C54 TiSi2 (Fddd)
functional: DFT (LDA)
C33: 442 GPa
C44: 78.6 GPa
C66: 127 GPa

sillenite Bi12TiO20
functional: vdW-DF-cx
C33: 130 GPa
C44: 26.4 GPa
C66: 26.4 GPa
observed: C44 = 25 GPa (295 K, piezoelectric resonance)

tellurobismuthite (Bi2Te3)
functional: optB86b-vdW
C33: 32.2 GPa
C44: 22.5 GPa
C66: 24.5 GPa
observed: C33 = 52 GPa (Brillouin scattering near the c axis), C44 = 27.38 GPa (single crystal, 300 K), C66 = 23.35 GPa (single crystal, 300 K, sound velocity)

braunite (Mn7SiO12)
functional: r2SCAN+D4
C33: 319 GPa
C44: 81.1 GPa
C66: 51.6 GPa

YCu2 (Imma)
functional: BEEF-vdW
C33: 114 GPa
C44: 18.5 GPa
C66: 16.5 GPa

cubic Laves phase LaAl2 (Fd-3m)
functional: DFT (r2SCAN)
C33: 147 GPa
C44: 43.0 GPa
C66: 43.0 GPa

xenotime-type LuPO4
functional: PBE+D3
C33: 369 GPa
C44: 80.6 GPa
C66: 21.8 GPa
observed: C33 = 382 GPa (Brillouin scattering), C44 = 84.6 GPa (Brillouin scattering), C66 = 21.7 GPa (Brillouin scattering)

Os (P63/mmc)
functional: PBE+D3
C33: 872 GPa
C44: 271 GPa
C66: 272 GPa
observed: C33 = 819.9 GPa (single crystal, 300 K), C44 = 270 GPa (single crystal), C66 = 268 GPa (single crystal)

Cr3Si-type V3Ge
functional: vdW-DF3-opt2
C33: 247 GPa
C44: 49.1 GPa
C66: 49.1 GPa
observed: C44 = 70.3 GPa (300 K)

HfNiSn half-Heusler
functional: r2SCAN+rVV10
C33: 273 GPa
C44: 82.9 GPa
C66: 82.9 GPa

aluminate sodalite Ca4Al6WO16 (I-43m)
functional: vdW-DF2
C33: 106 GPa
C44: 51.7 GPa
C66: 51.7 GPa

CsMnBr3 (P63/mmc)
functional: revPBE+D3
remark: D3 may have made this false
C33: 37.8 GPa
C44: 4.2 GPa
C66: 8.2 GPa
observed: C33 = 39.3 GPa (single crystal, 298 K, ultrasonic phase comparison), C44 = 2.9 GPa (single crystal, 298 K, ultrasonic phase comparison)

PbCrO4 (P21/c)
functional: PBE+D3
remark: D3 may have made this false
C33: 65.3 GPa
C44: 23.4 GPa
C66: 16.0 GPa

rutile SnO2 (P42/mnm)
functional: DFT-PBEsol
C33: 404 GPa
C44: 89.4 GPa
C66: 192 GPa
observed: C33 = 449.6 GPa (cassiterite (rutile structure), 298 K), C44 = 103.1 GPa (single crystal, 300 K), C66 = 207.4 GPa (single crystal)

mcconnellite (CuCrO2)
functional: hybrid DFT (HSE06)
C33: 483 GPa
C44: 28.8 GPa
C66: 86.7 GPa
observed: C33 = 470 GPa (experimental value quoted from Aktas et al.)

NbFeSb (F-43m)
functional: r2SCAN+D4
C33: 348 GPa
C44: 73.4 GPa
C66: 73.4 GPa

BaZnF4 (Cmc21)
functional: optB86b-vdW
C33: 78.0 GPa
C44: 17.4 GPa
C66: 28.4 GPa

rock salt EuS (Fm-3m)
functional: r2SCAN+D3
C33: 151 GPa
C44: 30.0 GPa
C66: 30.0 GPa
observed: C44 = 27.3 GPa (cubic, 77 K)

Mg2Pb (Fm-3m)
functional: AM05
C33: 65.2 GPa
C44: 28.0 GPa
C66: 28.0 GPa
observed: C44 = 30.9 GPa

Mg10Si3O14(OH)4 (Pnn2)
functional: PBE0
C33: 288 GPa
C44: 89.7 GPa
C66: 89.3 GPa

chalcopyrite AgGaS2 (I-42d)
functional: revPBE
C33: 67.4 GPa
C44: 26.8 GPa
C66: 30.4 GPa
observed: C33 = 75.8 GPa (chalcopyrite, Brillouin scattering), C44 = 24.1 GPa (chalcopyrite, Brillouin scattering), C66 = 30.8 GPa (chalcopyrite, Brillouin scattering)

thenardite-type Cd2SiO4
functional: DFT-PBEsol
C33: 276 GPa
C44: 22.4 GPa
C66: 39.2 GPa

beta-GaS
functional: r2SCANh
C33: 15.9 GPa
C44: 4.8 GPa
C66: 45.0 GPa
observed: C33 = 36.4 GPa (β, neutron scattering), C44 = 13.3 GPa (β, neutron scattering), C66 = 44.3 GPa (Brillouin scattering by Polian et al.)

scheelite-type PbWO4 (I41/a)
functional: revTPSS
C33: 91.8 GPa
C44: 23.2 GPa
C66: 39.0 GPa